DFT results

When the (311) surface of TaW in Fd-3m (3.9 Å film) is calculated with DFT-HSE06, the density of states within about 0.2 eV of the Fermi energy is 0.897 states/eV per atom.

We ran DFT-HSE06 on Al2W2MoTa3 in I4mm and found that its calculated band gap Eg is 0.00 eV.

We ran r2SCAN+rVV10 on a neutral vacancy on the In sublattice (next to 4 Sb) in ordered In0.5Al0.5As0.25Sb0.75 in Pm (32-atom cell, from the pure elements) and found that its ΔEf is 2.31 eV.

We ran r2SCAN+D3(BJ)-ATM on a (100)-oriented Zn2Rh2Sr surface in I4/mmm (8.5 Å film) and found that its work function is 3.73 eV.

When a (11-20) slab of CuY2As2 (about 8 Å thick (on the ordered crystal's own axes), with Li for the outermost Cu) is calculated with N12, the work function is 2.80 eV.

We ran DFT-PBEsol on Mg6Ir2Ag in P-3m1 and found that its elastic constant C33 is 158.9 GPa, its elastic constant C44 is 23.85 GPa, its VRH Poisson's ratio is 0.341, its speed of sound (longitudinal, polycrystalline) is 4.257 km/s, its shear sound speed (polycrystalline) is 2.090 km/s and its θD^el is 272.6 K.

We ran DFT-HSE06 on a (100)-oriented Cu2LaP2 surface in I4/mmm (11.6 Å film) (remark: doubtful: it includes the strain energy of another functional's geometry) and found that its specific surface energy is 1.16 J m⁻².

When Cd substituting for Pd (13-fold site) in Pd8SnAs2 in P-1 (1 in 24) is calculated with DFT-r2SCAN, the unit-cell parameter a is 4.832 Å, the cell parameter along the b axis is 5.735 Å, the unit-cell parameter c is 7.300 Å, the mean dopant–neighbour distance over the 13 closest atoms is 2.937 Å and the ΔV_atom/V_atom is 1.037 %.

We ran DFT-HSE06 on AlAu2Sc in Fm-3m and found that its density of states within about 0.2 eV of the Fermi energy is 0.368 states/eV per atom and its mean Fermi velocity ⟨vF⟩ is 8.247 10⁵ m/s.

When Se substituting for P (3-fold site) in InCdCsP2 in C2/m (1 in 12) is calculated with DFT-r2SCAN, the unit-cell parameter a is 13.99 Å, the cell parameter along the b axis is 4.476 Å, the unit-cell parameter c is 10.21 Å, the mean dopant–neighbour distance over the 3 closest atoms is 2.799 Å and the ΔV_atom/V_atom is 1.765 %.

We ran DFT-r2SCAN on a neutral Mg vacancy (next to 3 Ga, 1 Mg and 12 Zn) in Mg3Zn8Ga in Cm (36-atom cell) and found that its density of states within about 0.4 eV of the Fermi energy is 0.274 states/eV per atom.

We ran DFT-r2SCAN on a (001)-oriented LaSbO4 surface in I41/a (11.6 Å film) and found that its conduction band minimum below the vacuum level is 4.01 eV.

We ran rVV10 on NpSeO5 in P21/m and found that its atomic volume is 15.2 Å³/atom. Measurements on NpSeO5 (P21/m) find a volume of 15.07 Å³/atom (296 K, diffraction).

We ran r2SCAN+rVV10 on Co substituting for Al in B2 PdAl in Pm-3m (1 in 16) (remark: doubtful) and found that its total magnetic moment per cell is 2.062 Bohr magnetons.

We ran DFT-r2SCAN on Hf substituting for Cu in chalcopyrite GaCuSe2 (1 in 8) and found that its substitution energy E_sub is 1.78 eV.

When a (10-10)-oriented Ni3Ba surface in R-3m (11.7 Å film) is calculated with DFT-PBEsol, the density of states within about 0.2 eV of the Fermi energy is 1.155 states/eV per atom.

When I substituting for S (site 2 of 3) in enargite-type Cu3PS4 (3.12% I) is calculated with DFT-HSE06, the calculated maximum bandgap in the neighbourhood of the Fermi energy is 1.032 eV, the calculated energy separation between the highest filled and lowest empty states is 1.032 eV, the total magnetic moment per cell is 1 Bohr magnetons and the highest spin magnetic moment among all atomic sites is 0.224 Bohr magnetons.

We ran DFT-PBEsol on the (11-20) surface of RbLiHgF6 in P312 (10.8 Å film) and found that its conduction band minimum below the vacuum level is 7.66 eV.

We ran DFT-PBEsol on Y3PdAuAgIn3 in P3 and found that its density of states within about 0.4 eV of the Fermi energy is 0.453 states/eV per atom.

We ran DFT-PBEsol on Ca substituting for Fe in FeIr3 in P4/mmm (1 in 8) and found that its substitution energy E_sub is 1.14 eV.

When Pb substituting for Ga (site 3 of 4) in Al4Ga4NP7 in P1 (1 in 8) is calculated with HISS (remark: doubtful), the calculated maximum bandgap in the neighbourhood of the Fermi energy is 0.759 eV, the total magnetic moment per cell is 0.500 Bohr magnetons and the highest spin magnetic moment among all atomic sites is 0.150 Bohr magnetons.

We ran DFT-PBEsol on a neutral Se antisite on the Pb site (next to 4 S and 2 Se) in ordered PbS0.25Se0.75 in P4/mmm (32-atom cell) (remark: doubtful) and found that its total magnetic moment per cell is 0.117 Bohr magnetons and its highest spin magnetic moment among all atomic sites is 0.045 Bohr magnetons.

We ran DFT-r2SCAN on a (001)-oriented FeSb2 surface in Pnnm (7.8 Å film) (remark: doubtful: it includes the strain energy of another functional's geometry) and found that its specific surface energy is 1.25 J m⁻².

We ran HSE06+D3(BJ) on As substituting for Bi in Bi2Sr3Se6 in R-3m (1 in 6) and found that its substitution energy E_sub is 1.09 eV.